DFT results

BaSrCa<sub>2</sub>O<sub>2</sub>Se<sub>2</sub> (P3m1, trigonal) | HSE06 | volume 26.3 Å³/atom
ZnSeF (C2, monoclinic) | r2SCAN | volume 21.0 Å³/atom
Ba3Zn3AsP2H3 (R3) | r2SCAN | volume 19.9 Å³/atom
Be<sub>2</sub>Nb (P6/mmm, hexagonal) | MS-B86bl | volume 11.7 Å³/atom
CaAu<sub>2</sub>Si<sub>2</sub> (Fmmm, orthorhombic) | HSE06 | volume 18.9 Å³/atom; vs experiment: CaAu2Si2 (I4/mmm): volume = 18.70 Å³/atom (diffraction)
NbZnPt2 (P4/mmm) | LDA | volume 15.0 Å³/atom
Ga<sub>4</sub>Ge<sub>2</sub>TeSe (I-4, tetragonal) | PBEsol | volume 24.9 Å³/atom
BaCaZnBi<sub>2</sub> (Cmc2<sub>1</sub>, orthorhombic) | vdW-DF3-opt2 | volume 32.5 Å³/atom
COSe (R3m, rhombohedral) | r²SCAN+D3(BJ) | volume 22.7 Å³/atom
double perovskite MgLa<sub>2</sub>GeO<sub>6</sub> | SevenNet-l3i5 (machine-learned potential) | volume 12.1 Å³/atom
Cu4TiS4 (I-42m) | HSE06 | volume 17.7 Å³/atom
Ba<sub>2</sub>TcH<sub>7</sub> (Cm, monoclinic) | MS-B86bl | volume 14.6 Å³/atom
TaMnCoAl (F-43m, cubic), at a pressure of 3 GPa | r2SCAN | volume 12.7 Å³/atom
wurtzite CdS (P63mc), +0.5% uniaxial strain along [1-100] | PET-OMat-S (machine-learned potential) | volume 26.2 Å³/atom; vs experiment: unstrained CdS (P63mc): volume = 25.12 Å³/atom (diffraction)
ZnLaScCd (F-43m) | HSE03 | volume 25.1 Å³/atom
Li<sub>3</sub>H<sub>3</sub>As<sub>2</sub> (Pm, monoclinic) | r2SCAN | volume 16.0 Å³/atom
Mo<sub>3</sub>S<sub>4</sub>SeTe (Cm, monoclinic) | rVV10 | volume 20.4 Å³/atom
HfAuCu<sub>4</sub> (F-43m, cubic), at a pressure of 2 GPa | PET-OMat-S (machine-learned potential) | volume 13.7 Å³/atom
Pd<sub>2</sub>Zn<sub>3</sub> (R-3m, rhombohedral) | PBEsol | volume 13.8 Å³/atom
MgCN<sub>2</sub> (R-3m, rhombohedral), +2% isotropic strain within the (0001) plane | WC | volume 11.2 Å³/atom
Ru3AgCu2 (P4/mmm) | PET-OMAD-S (machine-learned potential) | volume 13.4 Å³/atom
La2YSnN (P4/mmm) | TM | volume 24.8 Å³/atom
BeHg<sub>3</sub>TeS<sub>3</sub> (R3m, rhombohedral) | HSE12 | volume 24.5 Å³/atom
TaVTi<sub>4</sub>Ga<sub>2</sub> (I4/mmm, tetragonal) | HSE06 (remark: doubtful) | volume 16.2 Å³/atom